## Nb2Gd4Na2K2O13 [C2/c, #15]
r2SCAN results
atomic volume: 14.7 A^3/atom
measured: volume = 14.74 Å³/atom (294 K, diffraction)

## IrMo5V6 [Immm, #71]
r2SCAN results
atomic volume: 14.2 A^3/atom

## Sn7GeO40S8 [P-1, #2]
r2SCANh results
atomic volume: 12.8 A^3/atom

## SiTeS [P2_1/c, #14]
r2SCAN+rVV10 results
atomic volume: 29.1 A^3/atom